tetragonal Ta3WMo2 (space group P4/mmm, #123)
functional: GGA-PBEsol
lowest optical-branch frequency at the BZ center (negative for an imaginary mode): 70.35 cm^-1
basal-plane ρ_e-ph at 300 K: 4.392 μΩ-cm
ρ_ph(300 K) along c: 5.346 μΩ-cm
electron-phonon coupling constant λ: 0.253
electronic MFP λ_e (T = 300 K): 16.19 nm

monoclinic Ca3MgPBiI2 (space group Pm, #6)
functional: TM
effective mass of electrons: 0.43 m₀

Rb3ScBr6 (space group R-3)
functional: r²SCAN
E_f: -2.12 eV atom⁻¹

tetragonal Rh2NiInB (space group P4/mmm, #123)
functional: GGA-PBEsol
modulus of rigidity (Hill average): 91.06 GPa
aggregate Young's modulus Y (VRH): 238.7 GPa
C11: 401.9 GPa
C12: 128.4 GPa
C13: 119.6 GPa
C33: 356.2 GPa

monoclinic ordered BaAl1.5In0.5Se2Te2 (space group Pm, #6)
functional: WC
computed bandgap: 1.81 eV

monoclinic Cu2Te2S (space group C2/m, #12)
functional: r²SCAN
remark: without LO-TO splitting
highest Γ-point phonon frequency: 282 cm^-1

La6Te4SO (space group C2/m), at 2 GPa
functional: PET-MAD-S 1.6 (machine-learned potential)
V/N: 28.6 Å^3/atom

tetragonal TaRh4Al5 (space group P4/mmm, #123), at the lattice parameters of TaNi4Al5
functional: HSE
computed bandgap: 0.00 eV

phi-AgIn2 (space group I4/mcm, #140)
functional: LDA
remark: without LO-TO splitting
highest Γ-point phonon frequency: 195 cm^-1

δ′-Ti2N (space group I41/amd), -3% biaxial strain in the (100) plane
functional: PET-OMAD-S (machine-learned potential)
strain energy per atom: 23.45 meV/atom
average in-plane stress (tensile positive): -10.71 GPa

tetragonal Zr8FeNi3 (space group P422, #89)
functional: WC
remark: doubtful: it includes the strain energy of another functional's geometry
mixing enthalpy with respect to I4/mcm Zr2Ni and I4/mcm Zr2Fe: 6.175 meV/atom

cubic Al3BN4 (space group P-43m, #215), pressurized to 6 GPa
functional: r²SCAN+D4
computed min. direct gap: 3.996 eV

ZrHf2S3Se3 (space group P3m1), on the lattice of ZrPt2S3Se3
functional: rVV10
remark: without LO-TO splitting
highest Γ-point phonon frequency: 330 cm^-1

In4AlGaN6 (space group Pm), +1% uniaxial strain along [100]
functional: DD-r²SCANH
computed min. direct gap: 1.404 eV

rhombohedral GaPbS (space group R-3m, #166)
functional: HSE
computed bandgap: 0.00 eV

monoclinic Li2GaScO4 (space group P2/m, #10)
functional: vdW-DF3-opt1
remark: doubtful
m_h* (harmonic average over directions): 1.435 m₀

rhombohedral Ga2AsBi (space group R3m, #160)
functional: GGA-PBEsol
computed bandgap: 0.00 eV

BaSr3N4Cl2 (space group P1)
functional: r²SCAN
mean interatomic distance between barium and its 5 nearest neighbouring atoms: 2.774 Å

K2GeCl6 (space group I4/m)
functional: MACE-MPA-0 (machine-learned potential)
E_f: -1.49 eV atom⁻¹

tetragonal ZrTa5Pd2Zn4 (space group I4/mmm, #139)
functional: r²SCAN
density of states within about 0.4 eV of the Fermi energy: 0.765 states/eV per atom
highest Gamma-point phonon wavenumber of the calculated cell: 219.8 cm^-1

monoclinic Ca3WO6 (space group C2/m, #12), -1.5% strain applied along the [100] axis
functional: r²SCAN
V/N: 13.0 Å^3/atom
experimental value: unstrained Ca3WO6 (P21/c): volume = 12.91 Å³/atom (diffraction)

tetragonal TaRh2Ga (space group P4/mmm, #123)
functional: PET-MAD-S 1.6 (machine-learned potential)
lowest optical-branch frequency at the BZ center (negative for an imaginary mode): 105.5 cm^-1

tetragonal BaGa2Po4 (space group I422, #97)
functional: MS0
computed bandgap: 0.00 eV

tetragonal ordered Ba0.5Ca2.5GaO (space group I4/mmm, #139)
functional: SevenNet-l3i5 (machine-learned potential)
remark: doubtful: the cell and its end members may not have kept one structure
mixing enthalpy with respect to Pm-3m Ca3GaO and Pm-3m Ba3GaO: 46.53 meV/atom